Calculated properties

Compound, Space group, System, experiment, Theory, Remark, Result
RbKNaSb, "F-43m, cubic", "substitutional bismuth impurity at the antimony site, 1 out of 8", -, HSE, -, calculated widest band gap in the vicinity of the Fermi level 1.250 eV; calculated occupied-unoccupied gap 1.250 eV
Y3Sc2, R-3m, "(11-20) surface, 3.4 Å film", -, DFT-LDA, -, workfunction 3.19 eV
(010)-oriented tungsten diphosphide surface, "C2/m, monoclinic", 7.9 Å thick layer, -, HSE, doubtful: it includes the strain energy of another functional's geometry, surface energy σ 2.03 J m⁻²
TiAgAl3, R3m, -, -, r²SCAN, -, DOS near E_F (about ±0.4 eV) 0.529 states/eV per atom
Ti8N4O, P-4m2, "neutral Ti vacancy (next to 1 N and 2 O), 26-atom cell", -, r²SCAN, -, average displacement of first-nearest-neighbor atoms away from the defect site 0.007 Å; maximum displacement of a host atom from its unrelaxed position 0.182 Å
ScCuGe, "P-62m, hexagonal", "substitutional indium impurity at the germanium site (next to 6 Cu and 3 Sc), 5.56% In substitution", -, r²SCAN, -, DOS near E_F (about ±0.4 eV) 0.223 states/eV per atom
Hf5In3, "P63/mcm, hexagonal", "neutral interstitial hafnium, 32-atom simulation cell, In-rich chemical potentials", -, vdW-DF-C09, doubtful: it includes the strain energy of another functional's geometry, defect formation enthalpy ΔH_f 1.85 eV
(101)-oriented tetragonal dichromium boride surface, -, 11.4 Å thick layer, Cr2B (phase not stated): work function 2.58 eV (298 K), MVS, -, workfunction 4.27 eV
HfAl2Ga, F222, -, -, BEEF-vdW, -, volume per atom 17.2 Å3/atom
(100)-oriented Fe3Al2 surface, "Fdd2, orthorhombic", 6.4 Å thick layer, -, HSE, -, calculated band gap 0.00 eV
Sb2S2Te, R-3m, "sheet, 2 layers", -, rev-vdW-DF2, -, ionization energy 5.91 eV
IrIn2BiO8, "Cmmm, orthorhombic", -, -, MACE-MPA-0 (machine-learned potential), not the ground state, modulus of rigidity (Hill average) 58.14 GPa; VRH-averaged elastic modulus E 152.6 GPa; Poisson's ratio ν_H in the Hill approximation 0.313; aggregate compressional wave velocity V_P 5.186 km s⁻¹; shear sound speed (polycrystalline) 2.708 km s⁻¹; θ_D from the mean sound velocity 381.2 K
PbClBr, "Pnma, orthorhombic", "substitutional bismuth impurity at the lead site, 1 out of 8", -, r²SCAN, -, net spin magnetisation per cell 1 μB; highest spin moment of any atom 0.435 μB
Sr3CaMgIn3, "R3m, rhombohedral", -, -, r²SCAN, -, calculated band gap 0.00 eV
Ca4AuGa3, "Pmm2, orthorhombic", "neutral vacant calcium site (next to 2 Au and 5 Ga), 32-atom supercell, elemental reference states", -, SevenNet-l3i5 (machine-learned potential), doubtful: it relaxed to a cell whose proportions differ from the given one's by over 8%, defect formation enthalpy ΔH_f 1.92 eV
ThOPo, "P4/nmm, tetragonal", "substitutional bismuth impurity at the polonium site, 1 out of 8", -, PET-MAD-S 1.6 (machine-learned potential), -, energy of substitution 1.70 eV
Ti4PdZn, P4/mmm, -, -, r²SCAN, -, volume per atom 16.0 Å3/atom
BaPdCuSb2, "P4/nmm, tetragonal", -, -, DFT-LDA, doubtful: it includes the strain energy of another functional's geometry, E_form -0.67 eV/atom
Ga4AlP4Sb, "Cm, monoclinic", -, -, GGA-PBEsol, -, volume per atom 21.7 Å3/atom
Sn2TiS4TeSe, "Cm, monoclinic", -, -, rVV10, -, DOS near E_F (about ±0.4 eV) 0.242 states/eV per atom; modulus of rigidity (Hill average) 16.49 GPa; VRH-averaged elastic modulus E 42.01 GPa; max. Γ phonon freq. (computed cell) 328.0 cm-1; ΔE_mix vs. C2/m Sn2TiS4Se2 and C2/m Sn2TiS4Te2 -11.68 meV/atom; Poisson's ratio ν_H in the Hill approximation 0.274
La2WMoC3, "Cm, monoclinic", "substitutional boron impurity at the carbon site (next to 1 Mo and 1 W), 16.7% B substitution", -, HSE, -, DOS near E_F (about ±0.4 eV) 0.386 states/eV per atom
HfNb2Mo8, "C2/m, monoclinic", -, -, r²SCAN, -, DOS near E_F (about ±0.4 eV) 0.569 states/eV per atom
(100)-oriented HfNi7As2 surface, "I4/mmm, tetragonal", 3.7 Å thick layer, -, GGA-PBEsol, -, surface energy σ 1.85 J m⁻²
MgLa12In3, "P4/mmm, tetragonal", "neutral vacant lanthanum site (site 1 of 5), 32-atom supercell, elemental reference states", -, r2SCAN+SOC, doubtful: it includes the strain energy of another functional's geometry, defect formation enthalpy ΔH_f 0.84 eV
MgCd2ZnTe4, "Pm, monoclinic", "substitutional silver impurity at the zinc site, 1 out of 4", -, vdW-DF3-opt2, -, energy of substitution 1.26 eV
(010)-oriented Nb3WMo6 surface, "P21/m, monoclinic", 6.7 Å thick layer, -, r²SCAN, -, average nearest-neighbor distance 2.686 Å; z_max − z_min of the slab's atomic positions 4.530 Å; minimum distance between any two atoms 2.622 Å
hP12-WB2, P63/mmc, -, -, MS2, -, DOS near E_F (about ±0.4 eV) 0.268 states/eV per atom
NpTe, Fm-3m, -, a = 6.198 Å (300 K), GGA-PBEsol, -, cell length a 6.102 Å; D_calc 10.66 g/cm^3; average nearest-neighbor distance 3.051 Å; minimum distance between any two atoms 3.051 Å
skutterudite iridium triphosphide, "Im-3, cubic", "substitutional tin impurity at the phosphorus site, 1 out of 24", -, HSE, -, calculated widest band gap in the vicinity of the Fermi level 0.392 eV; calculated occupied-unoccupied gap 0.000 eV
(100)-oriented Ba2CdSb2 surface, "Cmc21, orthorhombic", 9.7 Å thick layer, -, r²SCAN, -, electron affinity 2.70 eV
NbW4Mo, "Amm2, orthorhombic", -, -, GGA-PBEsol, -, minimum optical phonon frequency ω_min at the Γ point (imaginary modes negative) 125.0 cm-1
AuCu, "Pmma, orthorhombic", "substitutional palladium impurity at the gold site, 1 out of 16", -, SG4, -, DOS near E_F (about ±0.4 eV) 0.290 states/eV per atom